Computed values

* CdAl2 (space group Immm, no. 71): DFT (PBE) density of states within about 0.2 eV of the Fermi energy 0.406 states/eV per atom, average electron speed at the Fermi level 12.54 10⁵ m/s
* CoPtGeSi (space group P21, no. 4), (100) facet, 4.8 Å film: r2SCAN meta-GGA density of states within about 0.2 eV of the Fermi energy 0.837 states/eV per atom
* Co4Cu (space group Immm, no. 71), (001) facet, 12.2 Å film: r2SCAN meta-GGA density of states within about 0.2 eV of the Fermi energy 0.812 states/eV per atom, spin polarisation of the electronic states near the Fermi level -62.69 %, largest local magnetic moment (spin contribution) 1.934 μB
* WMo2 (space group P-3m1, no. 164), (10-10) facet, 15.4 Å film: r2SCAN meta-GGA density of states within about 0.2 eV of the Fermi energy 0.577 states/eV per atom
* CdNiTiTe4 (space group R3m, no. 160): rev-vdW-DF2 density of states within about 0.2 eV of the Fermi energy 0.774 states/eV per atom
* Cu3SbSe4 (space group I-42m, no. 121), (100) facet, 11.3 Å film: DFT (PBEsol) (remark: doubtful: the cell's symmetry or starting geometry may have kept it from a lower structure) density of states within about 0.2 eV of the Fermi energy 0.489 states/eV per atom
* RuB2 (space group Pmmn, no. 59), (100) facet, 4.3 Å film: r2SCAN+rVV10 (remark: doubtful) density of states within about 0.2 eV of the Fermi energy 0.388 states/eV per atom
* CoCuAl, (100) film, about 7 Å thick, with Ti for the outermost Al: DFT (PBE) density of states within about 0.2 eV of the Fermi energy 0.799 states/eV per atom, spin polarisation of the electronic states near the Fermi level -27.14 %, largest local magnetic moment (spin contribution) 1.229 μB
* VSnS4 (space group P2/m, no. 10), sheet, 1 layer: PBE+D3(BJ) density of states within about 0.2 eV of the Fermi energy 0.455 states/eV per atom, spin polarisation of the electronic states near the Fermi level 73.62 %, largest local magnetic moment (spin contribution) 0.838 μB
* In2GaTe3 (space group Immm, no. 71): DFT-LDA density of states within about 0.2 eV of the Fermi energy 0.412 states/eV per atom, Voigt–Reuss–Hill shear modulus 21.48 GPa, Young's modulus (Voigt–Reuss–Hill average) 56.77 GPa, νH 0.322, aggregate compressional wave velocity VP 3.435 km/s, S-wave velocity of the polycrystalline material 1.761 km/s
* HfGa2-type TiAl2, (001) facet, 12.0 Å film: DFT-LDA density of states within about 0.2 eV of the Fermi energy 0.460 states/eV per atom
* bcc V: DFT (PBEsol) density of states within about 0.2 eV of the Fermi energy 1.703 states/eV per atom, average electron speed at the Fermi level 4.101 10⁵ m/s
* PtNiGe2 (space group Pmn21), (010) surface, 11.2 Å film: r2SCAN meta-GGA density of states within about 0.2 eV of the Fermi energy 0.362 states/eV per atom
* TiNbO4, (100) film, about 10 Å thick ({110} on the underlying tetragonal axes), with S for the outermost O: DFT (PBEsol) density of states within about 0.2 eV of the Fermi energy 0.521 states/eV per atom, spin polarisation of the electronic states near the Fermi level 17.71 %, largest local magnetic moment (spin contribution) 0.484 μB
* ZrTiSi2 (space group Pmn21, no. 31): DFT-LDA density of states within about 0.2 eV of the Fermi energy 0.301 states/eV per atom
* NbCd3 (space group Pm-3m, no. 221), (111) facet, 12.2 Å film: DFT (PBEsol) density of states within about 0.2 eV of the Fermi energy 1.050 states/eV per atom
* Hf, (10-10) film, about 11 Å thick, with Zr for the outermost Hf: DFT-LDA density of states within about 0.2 eV of the Fermi energy 1.357 states/eV per atom
* WP2 (space group Cmc21), (010) surface, 5.6 Å film: DFT (PBEsol) density of states within about 0.2 eV of the Fermi energy 0.806 states/eV per atom
* β-tin-type InSb, (100) facet, 14.5 Å film: PBEsol+D3(BJ) density of states within about 0.2 eV of the Fermi energy 0.457 states/eV per atom
* CrSb2 (space group Pnnm), (001) surface, 7.8 Å film: DFT (PBEsol) (remark: not the ground state) density of states within about 0.2 eV of the Fermi energy 0.669 states/eV per atom, spin polarisation of the electronic states near the Fermi level 31.77 %, largest local magnetic moment (spin contribution) 3.418 μB
* NiSe (space group P4/nmm, no. 129), sheet, 2 layers: DFT-LDA density of states within about 0.2 eV of the Fermi energy 1.246 states/eV per atom
* NiFe, (001) film, about 9 Å thick ({110} on the underlying cubic axes), with Mn for the outermost Fe: r2SCAN meta-GGA density of states within about 0.2 eV of the Fermi energy 0.816 states/eV per atom, spin polarisation of the electronic states near the Fermi level -62.10 %, largest local magnetic moment (spin contribution) 3.988 μB
* Mo2CoS4 (space group C2/m), (010) surface, 8.0 Å film: r2SCAN meta-GGA density of states within about 0.2 eV of the Fermi energy 0.436 states/eV per atom
* CsCl-type FeRh: PW91 density of states within about 0.2 eV of the Fermi energy 1.029 states/eV per atom, average electron speed at the Fermi level 3.043 10⁵ m/s, spin polarisation of the electronic states near the Fermi level -77.59 %, largest local magnetic moment (spin contribution) 3.154 μB [expt.: ordered moment 3.3 μB (for Fe, in the antiferromagnetic phase, by neutron diffraction)]